Simulation summary

ordered SrZr0.5Ti0.5O3 in Pmna, constrained to the Sr2HfZrO6 lattice | optB86b-vdW | calculated band gap 1.86 eV
ordered AlP0.5As0.5 in Cm, -1.6% (001) biaxial strain | HSE06@PBE | calculated band gap 2.07 eV
CdZn2S3 in Imm2, (100) biaxial strain, ε∥ = +1%, ε⊥ = 0 | GLLB-SC | calculated band gap 2.73 eV
Bi2CSe in Cm, constrained to the Bi2CTe lattice | GGA-PBE | calculated band gap 0.00 eV
HfRuSi in F-43m | r²SCAN | calculated band gap 0.00 eV
Ge9Si in R3m, -1.5% biaxial strain in the (0001) plane | PBE0 (remark: doubtful: the k-mesh, or the interpolation on it, may be too coarse) | calculated band gap 1.49 eV
Rb2IrF6 in P-3m1 | GGA-PBE | calculated band gap 0.00 eV
YGaAlN3 in Cm, Cm ordered phase, 57% dissimilar pairs | PW91 | calculated band gap 2.40 eV
HfV3O8 in Pmmm | BLYP | calculated band gap 0.00 eV
K2SeBr6 in Fm-3m, -2% strain applied along the [111] axis | HSE06@PBE | calculated band gap 2.39 eV
SbFeO3 in R3c | HSEsol | calculated band gap 3.35 eV
Sc2AlGaSiO8 in Cm | PBE0 | calculated band gap 6.21 eV
Pb3ZrSn2O9 in Cmmm | GGA-PBEsol | calculated band gap 2.57 eV
Hf3Ge3N8 in R3 | GGA-PBE | calculated band gap 1.12 eV
CuAu-ordered Ga0.5Al0.5N, -1.5% (110) biaxial strain | GW (G0W0@PBE) | calculated band gap 3.90 eV
AlInO3 in R32 | HSE | calculated band gap 4.21 eV
LiTaO3 in Pnma | HSE06@PBE | calculated band gap 4.49 eV; vs expt.: LiTaO3 (R3c): band gap = 4.8 eV
ordered Sn0.5Ge0.5O2 in Pmn21 | PBE0@PBE | calculated band gap 3.51 eV
YBi2O4Cl in P4/mmm | GW (G0W0@PBE) | calculated band gap 2.27 eV; vs expt.: band gap = 2.5 eV (powder, diffuse reflectance)
TiSi2O6 in C2, (100) biaxial strain, ε∥ = +2%, ε⊥ = 0 | HSE06+D3(BJ)-ATM | calculated band gap 6.02 eV
ReO3-type WO3 | r²SCAN | calculated band gap 0.94 eV; vs expt.: WO3 (P21/c): band gap = 2.8 eV (approximate)
Ba3SeTe2 in P-6m2, P-6m2 ordered phase, 38% dissimilar pairs | GLLB-SC | calculated band gap 3.54 eV
SrCaZr2O6 in Imm2, at 15 GPa | DFT-LDA | calculated band gap 3.77 eV
CaAl2HfO6 in P4/mmm | DFT-LDA | calculated band gap 2.15 eV
ordered CoGe0.4Si0.6 in P4/mmm, P = 4 GPa | r²SCAN | calculated band gap 0.00 eV
KAsO3 in Fd-3m, P = 8 GPa | PBE+D3(BJ) | calculated band gap 0.27 eV
Al3As2Sb in P3m1, uniaxial [0001] strain of +1.5%, laterally clamped | HSE06@PBE | calculated band gap 1.27 eV
ordered Zr0.5Hf0.5O2 in P-4m2 | GGA-PBEsol | calculated band gap 4.22 eV
ScCl3 in P63/m | HSE03 | calculated band gap 4.34 eV
InGaTe2 in P-6m2, -0.8% biaxial strain in the (0001) plane | PBE+D3(BJ) | calculated band gap 0.18 eV
ZrSnS2Se2 in P3m1 | B3LYP | calculated band gap 1.69 eV
Cd3Be3S5Se in P3m1, +2% uniaxial strain along [0001] | GGA-PBEsol | calculated band gap 1.39 eV